DFT results

[r²SCAN] Sn₆GaIn₈ (R-3, no. 148), point defect Si_In (13-fold site), 1 of 16 replaced: electronic DOS in a window of about ±0.4 eV centered on the Fermi energy = 0.448 states/eV per atom
[PBEsol] Au4Al (Cmmm), (010) surface, 19.5 Å film: workfunction = 5.08 eV
[EAM (force field)] hcp Au (P63/mmc): average volume per atom = 16.8 Å3/atom [observed: volume 17.77 Å³/atom (diffraction)]
[HSE06+D3(BJ)] N2SI2 (P21/c), sheet, 1 layer: calculated lowest direct band-gap energy E_dir = 2.743 eV
[r²SCAN] elpasolite AlLiK₂H₆, point defect Sr_K, 1 of 8 replaced: cell length a = 7.810 Å, avg. dopant–NN distance (12 neighbors) = 2.649 Å, relative change in volume per atom = 1.835 %
[PBEsol] HgAu₂SiSTeSe₂ (Cm, no. 8): average distance from Te to its 4 nearest neighbors = 2.741 Å
[DD-RSH-CAM] rock-salt CdS (Fm-3m): calculated energy gap = 1.57 eV [observed: CdS (hexagonal (greenockite)): band gap 2.42 eV (direct)]
[PET-OMat-S (machine-learned potential)] In₃AuCa₃Ge₂ (P-62m, no. 189): E_form = -0.59 eV/atom
[r²SCAN] Al₇Ru₄Sb (P-1, no. 2), dopants far apart: shortest Sb···Sb pair distance d_min = 4.036 Å
[r²SCAN] AlNbZrC (P-3m1, no. 164): electronic DOS in a window of about ±0.2 eV centered on the Fermi energy = 0.328 states/eV per atom
[LDA] Al₂Ni₂PtRu(110) surface (P4mm, no. 99), film thickness 3.9 Å: workfunction = 4.91 eV
[r²SCAN] Y4S3O4 (Amm2), neutral Y vacancy (site 3 of 3), 33-atom cell: net μ_spin per cell = 0.995 μB, max. atomic spin moment m_s = 0.151 μB
[HSE06] LaAu2ZnAl2 (P-3m1): electronic DOS in a window of about ±0.2 eV centered on the Fermi energy = 0.414 states/eV per atom
[r2SCAN+SOC] Mg₂Sr₂SiGe (P4mm, no. 99), neutral point defect V_Mg, 24-site supercell, all Δμ = 0 relative to the elemental phases: ΔE_f = 2.00 eV
[PBEsol] MgAg2SiS4 (I-42m), neutral Ag-on-Mg antisite, 32-atom cell, from the pure elements: ΔE_f = 2.88 eV
[r²SCAN] AlB₃P₄ (R3m, no. 160), neutral point defect B_P (site 3 of 4), simulation box of 32 atoms: calculated energy gap between occupied and unoccupied states = 0.000 eV